[SevenNet-l3i5 (machine-learned potential)] InP, (110) surface plane, 6.3 Å thick: specific surface energy = 0.58 J/m² [expt.: surface energy 0.86 J/m² (single crystal, (110) face, indentation bend fracture)]
[MACE-MPA-0 (machine-learned potential)] Sr2Sb2BiP (space group Imma): ΔH_f = -0.55 eV atom⁻¹
[PET-OMAD-S (machine-learned potential)] KSc3VP4 (space group P-43m), neutral K vacancy, 36-atom cell, from the pure elements: formation energy E_f = 1.98 eV
[MACE-MPA-0 (machine-learned potential)] diamond cubic Si (space group Fd-3m): longitudinal wave velocity of the polycrystalline aggregate = 8.157 km s⁻¹, polycrystalline transverse sound velocity = 4.640 km s⁻¹, Θ_D (elastic) = 561.7 K [expt.: longitudinal speed of sound 9.04 km/s, transverse speed of sound 5.84 km/s (approximate), Debye temperature 645 K (compiled low-temperature limit)]
[GGA-PBE] trigonal V2Si3C5 (space group P3m1), antimony replacing silicon (site 2 of 3), on 1 of 12 sublattice sites: density of electronic states g(E) within roughly 0.4 eV on either side of the Fermi level = 0.393 states/eV per atom, spin polarization P close to the Fermi level = 7.97 %, total spin magnetic moment of the cell = 1.329 μB, largest atomic spin magnetic moment = 0.132 μB
[DFT-LDA] tetragonal GeSe2 (space group I-42d), (110) surface plane, 10.7 Å thick: CBM depth below vacuum = 4.76 eV
[GGA-PBEsol] Li7Sn2 (space group Cmmm): density of electronic states g(E) within roughly 0.4 eV on either side of the Fermi level = 0.167 states/eV per atom
[DFT-LDA] monoclinic Zr4CN3 (space group C2/m), neutral antisite carbon on the nitrogen sublattice (site 2 of 2), 32-atom supercell, referenced to the pure elements (remark: doubtful: it includes the strain energy of another functional's geometry): formation energy E_f = 2.97 eV
[HSE06@PBE] α-PbO2-type GeO2, (100) surface plane, 4.3 Å thick: CBM depth below vacuum = 5.81 eV
[RPBE] rhombohedral Zn5S3Se2 (space group R3m) (remark: doubtful: it includes the strain energy of another functional's geometry): ΔH_f = -0.66 eV atom⁻¹
[GGA-PBEsol] rhombohedral Li2NbBiO6 (space group R-3), (11-20) surface plane, 7.8 Å thick: specific surface energy = 1.09 J/m²
[GGA-PBEsol] In8SeS7 (space group Cm): average bond length from S to its 3 closest atoms = 2.554 Å, average bond length from Se to its 3 closest atoms = 2.664 Å